Computed values

[r2SCAN] GaTe, Sb_Te defect in a sheet, substitution level 1/18 (remark: doubtful): total spin magnetic moment of the cell = 1 Bohr magnetons
[PBE] ordered Sr0.5Ca0.5Cd (Fm-3m): SrCd–CaCd mixing energy (Pm-3m endmembers as reference) = 9.493 meV/atom, Poisson's ratio (Hill) = 0.262, longitudinal wave velocity of the polycrystalline aggregate = 3.220 km s⁻¹, aggregate shear-wave velocity V_S = 1.830 km s⁻¹, Debye temperature derived from elastic moduli = 192.6 K
[PBE] Ga3Al2P2As3 (Imm2): arithmetic mean of the Voigt and Reuss shear moduli = 43.86 GPa, Hill Young's modulus E_H = 108.7 GPa, Poisson's ratio (Hill) = 0.238, Vickers hardness (empirical model) = 6.623 GPa
[PBE] (110) PbGe surface (F-43m), d_slab = 9.1 Å: electron work function = 4.27 eV
[r2SCAN] KMgScN2 (P-4m2), neutral Vac_Mg defect, 40-atom cell, chemical potentials of the pure elements: defect formation energy = 4.75 eV
[r2SCAN] Ti3NbAl2C2 (P3m1): mean density of states in a window of roughly ±0.2 eV centred on E_F = 0.333 states/eV per atom
[PBE+D3] Mg3H4O5 (P-3m1), neutral Vac_H defect (site 1 of 2), 48-atom host supercell: total spin magnetic moment of the cell = 1 Bohr magnetons, largest atomic spin magnetic moment = 0.722 Bohr magnetons
[PW91] (010) Ba6SiGeI4 surface (Fdd2), d_slab = 3.6 Å: VBM depth below vacuum = 1.91 eV
[r2SCAN] rock-salt ZnS: atomic volume = 16.2 Å³ per atom [observed: ZnS (10-layer polytype, P63mc): volume 19.76 Å³/atom (diffraction)]
[PBE] TiPtSi (Pnma), (001) surface, 14.8 Å film: surface energy = 2.26 J/m^2
[PBE] Cr (Im-3m): mean density of states in a window of roughly ±0.2 eV centred on E_F = 0.716 states/eV per atom, Fermi velocity averaged over the Fermi surface = 5.157 10⁵ m/s
[SevenNet-0 (machine-learned potential)] TiNbRu2 (Fm-3m), (110) surface, 6.6 Å film: surface energy = 1.52 J/m^2
[PBE+D3] (11-20) Hg2AsI surface (R3m), d_slab = 6.8 Å: CBM depth below vacuum = 3.71 eV
[rev-vdW-DF2] ScGeSbTe4 (Cm): a-axis lattice constant = 7.249 Å, b lattice parameter = 4.183 Å, cell length c = 14.03 Å, density ρ = 5.939 g cm⁻³, average nearest-neighbor distance = 2.913 Å, mean bond length at the Te site for 3-fold coordination = 2.921 Å
[PBEsol] (11-20) ThPd2H2 surface (P6/mmm), d_slab = 4.6 Å: electron work function = 4.51 eV
[vdW-DF-cx] SnSi3H, freestanding sheet: calculated electronic band gap = 0.85 eV